Computed values

HSE06 predicts that MgHfF₆ (space group R3̄) (on the lattice of MgTiF6) has a lowest optical phonon frequency at Γ (imaginary shown as negative) of 76.47 cm-1.
GAM predicts that FeS (space group P4/nmm) has a D(E) averaged from about 0.4 eV below to about 0.4 eV above EF of 0.671 states/eV per atom.
DD-r2SCANH predicts that ScBiO₂I₂ (space group P4mm) (on the lattice of YBiO2I2) has a calculated bandgap energy of 3.04 eV.
r²SCAN predicts that Ru₂CuAl₃ (space group Cmmm) (on the lattice of Ru2AuAl3) has a D(E) averaged from about 0.2 eV below to about 0.2 eV above EF of 0.321 states/eV per atom.
v2-sregTM predicts that MgPtNiZn (space group I4̄m2) has a D(E) averaged from about 0.2 eV below to about 0.2 eV above EF of 0.290 states/eV per atom and a mean carrier speed at the Fermi energy of 8.116 10⁵ m/s.
PBEsol predicts that MgSc2Au (space group Fm-3m) (remark: without LO-TO splitting) has a highest optical phonon frequency at Γ of 276 cm-1.
PBEsol+DMFT predicts that CaCrMnP2 (space group I-4m2) (-1.5% biaxial strain in the (100) plane) has a maximum dynamically screened moment of a d shell in the paramagnetic state of 1.457 Bohr magnetons, a maximum instantaneous local moment of a d shell of 2.315 Bohr magnetons and a mass enhancement factor of 2.890.
LDA predicts that AlB₃P₃As (space group Pm) has a modulus of rigidity (Hill average) of 100.0 GPa, a Young's modulus (Voigt–Reuss–Hill average) of 240.3 GPa, a Poisson's ratio from the Hill-averaged bulk and shear moduli of 0.202, a Vickers hardness predicted by an empirical model of 15.10 GPa, a polycrystalline longitudinal sound velocity of 8.872 km s⁻¹ and a transverse sound velocity vt of the polycrystalline aggregate of 5.424 km s⁻¹.
GFN1-xTB (tight binding) gives TiRh₇ (space group Fm3̄m) (+3% biaxial strain in the (001) plane, other dimensions held) a lowest optical phonon frequency at Γ (imaginary shown as negative) of 85.01 cm-1.
HSE12s predicts that YNiAl₂ (space group P4/mmm) (remark: doubtful: it includes the strain energy of another functional's geometry) has an YAl–NiAl mixing energy (Pm3̄m endmembers as reference) of 303.9 meV/atom.
In experiments on ZnSe (F-43m), the volume is 22.76 Å³/atom (diffraction). PET-OMAD-S (machine-learned potential) predicts that B1 ZnSe has a volume of 18.3 Å^3/atom.
HLE17 gives Mg2Cd2ZnSe5 (space group Imm2) a mh* (harmonic average over directions) of 0.576 mₑ.
MACE-MPA-0 (machine-learned potential) gives TaNb₂Rh₃ (space group P4/mmm) a modulus of rigidity (Hill average) of 75.94 GPa, a Young's modulus (Voigt–Reuss–Hill average) of 204.3 GPa, an elastic stiffness c11 of 357.9 GPa, an elastic stiffness c12 of 134.2 GPa, an elastic stiffness c13 of 153.1 GPa and an elastic stiffness c33 of 383.2 GPa.
MS0 predicts that MoTiSe₂Te₂ (space group P2/m) (on the lattice of HfTiSe2Te2) has a D(E) averaged from about 0.2 eV below to about 0.2 eV above EF of 0.348 states/eV per atom, a spin polarization near EF of 66.71 % and a largest local magnetic moment (spin contribution) of 2.015 Bohr magnetons.
HSE12s predicts that GaSbSeTe₂ (space group C2/m) has a calculated minimum direct band gap of 0.786 eV.
r2SCAN+rVV10 gives CsLiGeF6 (space group P312) (remark: doubtful) a mh* (harmonic average over directions) of 2.986 mₑ.